Computed values

ZnPdF6 (R-3) | HSE06 | volume: 13 Å^3/atom [experiment: volume 12.10 Å³/atom (diffraction)]
NpAlB₄ (Pbam) | r2SCAN | volume: 10 Å^3/atom
AgSnF₆ (P-1) | PBE | volume: 16 Å^3/atom [experiment: volume 14.73 Å³/atom (diffraction)]
Ta2CCl2 (P63/mmc) | r2SCAN+rVV10 | volume: 16 Å^3/atom
EuNi₂P₄ (Fddd) | r2SCAN+rVV10 | volume: 16 Å^3/atom
Rb3Cu2Cl7 (Ccce) | HSE06 | volume: 28 Å^3/atom [experiment: volume 26.95 Å³/atom (diffraction)]
KAg₂Bi (Cmmm) | r2SCAN | volume: 35 Å^3/atom
Sr₂TiReO₆ (P4/mmm) | r2SCAN+U | volume: 12 Å^3/atom
KLi₂NbO₄ (Ama2) | r2SCAN | volume: 14 Å^3/atom
Co₅Pd (P4/nmm) | r2SCAN | volume: 12 Å^3/atom
LuMn₃Rh₄ (Im-3m) | r2SCAN | volume: 15 Å^3/atom
Pb₂La₂O₇ (Imma) | r2SCAN | volume: 15 Å^3/atom